First-principles data

| Formula | Symmetry | System | Functional | Result | experimental value |
|---|---|---|---|---|---|
| Mg5Cd2S4Se3 | R3m | - | r2SCAN | ρ 3.391 g/cm3; nearest-neighbor distance averaged over all atoms 2.507 Å; lattice parameter a 4.133 Å; lattice constant c 70.67 Å; average nearest-neighbor distance at the 4-coordinate Cd site 2.568 Å | - |
| MoCuSe4 | P1 | ordered P1 structure with 50% unlike-atom pairs | PBEsol | ρ 6.830 g/cm3; nearest-neighbor distance averaged over all atoms 2.436 Å; lattice parameter a 8.017 Å; b 8.278 Å; lattice constant c 8.624 Å | - |
| Sr3N2 | R-3c | - | PBEsol | ρ 4.374 g/cm3; nearest-neighbor distance averaged over all atoms 2.570 Å; lattice parameter a 6.578 Å; lattice constant c 17.68 Å; average nearest-neighbor distance at the 4-coordinate Sr site 2.627 Å | - |
| CrRbS2O8 | P-3 | - | PBEsol | ρ 3.292 g/cm3; nearest-neighbor distance averaged over all atoms 1.643 Å; lattice parameter a 4.794 Å; lattice constant c 8.354 Å; average nearest-neighbor distance at the 6-coordinate Rb site 2.962 Å | a = 4.785, c = 8.368 Å (298 K, neutron powder diffraction) |
| MnAu2F6 | C2/m | - | PBEsol | ρ 6.719 g/cm3; nearest-neighbor distance averaged over all atoms 1.887 Å; lattice parameter a 6.143 Å; b 9.870 Å; lattice constant c 4.858 Å; conventional-cell β 109.2 ° | - |
| GaSb4P2As3 | R3m | - | r2SCAN | ρ 4.206 g/cm3; nearest-neighbor distance averaged over all atoms 2.576 Å; lattice parameter a 3.838 Å; lattice constant c 78.32 Å; average nearest-neighbor distance at the 4-coordinate Sb site 2.941 Å | - |
| Al5Co4Hf | P4/mmm | - | r2SCAN | ρ 7.231 g/cm3; nearest-neighbor distance averaged over all atoms 2.491 Å; lattice parameter a 2.841 Å; lattice constant c 15.62 Å; average nearest-neighbor distance at the 12-coordinate Hf site 2.914 Å | - |
| Ga5BP4Sb2 | Pmm2 | - | r2SCAN | ρ 4.757 g/cm3; nearest-neighbor distance averaged over all atoms 2.305 Å; lattice parameter a 3.901 Å; b 11.82 Å; lattice constant c 5.502 Å; average nearest-neighbor distance at the 4-coordinate B site 2.133 Å | - |
| AlAuMg2Te4 | I-42m | - | PBEsol | ρ 5.193 g/cm3; nearest-neighbor distance averaged over all atoms 2.681 Å; lattice parameter a 6.319 Å; lattice constant c 12.54 Å; average nearest-neighbor distance at the 4-coordinate Au site 2.740 Å | - |
| Cd2ZnS3 | Cc | - | PBEsol | ρ 4.696 g/cm3; nearest-neighbor distance averaged over all atoms 2.390 Å; lattice parameter a 6.935 Å; b 12.07 Å; lattice constant c 6.912 Å; conventional-cell β 109.1 ° | - |
| Ti2MoRh | Fm-3m | - | r2SCAN | ρ 8.121 g/cm3; nearest-neighbor distance averaged over all atoms 2.694 Å; lattice parameter a 6.223 Å; average nearest-neighbor distance at the 8-coordinate Rh site 2.694 Å | - |
| Ba2SiO2S2 | P21/m | - | r2SCAN | ρ 4.287 g/cm3; nearest-neighbor distance averaged over all atoms 2.099 Å; lattice parameter a 6.562 Å; b 6.145 Å; lattice constant c 8.068 Å; conventional-cell β 108.2 ° | - |